Calculated properties

| formula | symmetry | method | result | measured |
|---|---|---|---|---|
| Bi2I4O13 | No. 19 | B3LYP | E_form -0.46 eV atom⁻¹ | - |
| 2H-molybdenum diselenide | No. 194 | optB88-vdW | shear modulus (isotropic average) 30.8 GPa; isotropic modulus of elasticity E 75.9 GPa; isotropic Poisson's ratio 0.230; elastic stiffness c11 168 GPa; elastic stiffness c12 42.5 GPa; elastic stiffness c13 11.6 GPa | C11 = 191 GPa (single crystal, micro-Brillouin light scattering), C12 = 49 GPa (single crystal, micro-Brillouin light scattering) |
| cubic barium titanate | No. 221 | rVV10 | shear modulus (isotropic average) 108 GPa; isotropic modulus of elasticity E 266 GPa; isotropic Poisson's ratio 0.234; elastic stiffness c11 288 GPa; elastic stiffness c12 106 GPa; elastic stiffness c13 106 GPa | Young's modulus = 120 GPa (cubic, ceramic, above Tc), C11 = 214 GPa (cubic), C12 = 140 GPa (cubic); BaTiO3 (P4mm): shear modulus = 37 GPa (298 K); BaTiO3 (tetragonal, P4mm): Poisson's ratio = 0.332 (polycrystal, 293 K) |
| trirutile zinc antimonate | - | BEEF-vdW | atomic volume 11.9 Å^3/atom | volume = 11.19 Å³/atom (diffraction) |
| Cs4Ge(P2Se6)2 | No. 29 | LAK | lattice parameter a 14.742 angstrom; unit cell dimension b 7.735 angstrom; length of lattice vector c 25.121 angstrom | a = 14.327, b = 7.62, c = 24.63 Å (293 K, diffraction, on the paper's own axes) |
| K2O2 (potassium peroxide) | No. 64 | RPBE | E_form -0.92 eV atom⁻¹ | formation enthalpy = -494.1 kJ/mol (298.15 K) |
| Mg2Pb (magnesium plumbide) | No. 225 | PBE+D3 | longitudinal sound speed cl 3.71 km/s; transverse sound velocity 2.18 km/s; Debye temperature θD 242 K | Debye temperature = 274 K |
| BaZnP2O7 | P-1 | HSEsol | calculated band-gap energy 6.55 eV | - |